Simulation summary

Q: What does DFT-HSE06 give for CaCuTiNbO6 in R3?
A: The theoretical band-gap energy is 2.4 eV.

Task: estimate the DFT-r2SCAN result for monoclinic Y₅CaP₂S₄ in C2/m.
Answer: compression modulus 88 GPa

Q: What does DFT-r2SCAN give for the (211) surface of PtZn4 in Im-3m?
A: The surface formation energy is 1.2 J/m^2.

Q: What does r2SCAN, Reuss's bound at 300 K give for cubic Al₃Ta₃C in Fd3̄m?
A: The bulk modulus (Reuss bound) at 300 K calculated with r²SCAN is 196.5 GPa.

Task: estimate the DFT-r2SCAN result for cubic Al₂RuMn in Fm3̄m.
Answer: plasma frequency anisotropy ω_p,mid/ω_p,max along the principal axes 1, solar absorptance of a flat surface 48 %, visible light transmittance of a film 10 nm thick 35 %, −ε′/ε″ (633 nm) 0.00, reflectance R at λ = 633 nm 44 % and reflectance contrast between polarisations at 633 nm 0 points

Task: estimate the DFT-r2SCAN result for tetragonal InNb₂Ti₂ in P4/nmm.
Answer: mass density 7.23 g/cm³, atomisation energy per atom 5.05 eV per atom and N(E_F) 1.046 per eV per atom

Task: estimate the DFT-HSE06 result for K2Hg2Cd4TeSe6 in P42nm.
Answer: magnetic moment 0.0 μB per atom

Experimentally, AgAlSe2 (chalcopyrite, I-42d) has a band gap of 2.55 eV.
Task: estimate the DFT-HSE06 result for orthorhombic silver aluminium selenide in Pna2₁.
Answer: theoretical minimum direct band gap 2.47 eV

Task: estimate the DFT-r2SCAN result for monoclinic Zn₂Mg₅LiRbTe₈ in C2.
Answer: magnetic moment 0.0 μB per atom

Q: What does r2SCAN+U give for rhombohedral IrCuO₂ in R3̄m (temperature: 300)?
A: The c-axis lattice thermal conductivity at 300 K from the Boltzmann transport equation with r2SCAN+U is 48.39 W/(m K).

As measured, CdP2 (Pna21) has a density of 4.18 g/cm³ (α, single crystal, X-ray). As measured, CdP2 (P43212) has a band gap of 2.02 eV (single crystal, 293 K). As measured, CdP2 (phase not stated) has a band gap of 2.02 eV.
Q: What does r2SCANh give for alpha-cadmium diphosphide?
A: The theoretical minimum direct band gap is 2.42 eV, the theoretical E_g (with SOC) is 2.11 eV, the mass density is 4.14 g/cm³ and the formation energy with respect to competing phases is -47 meV per atom.

Task: estimate the DFT-r2SCAN result for orthorhombic AlZnSbTe in Pmn2₁.
Answer: G 28 GPa and elastic modulus (E) 72 GPa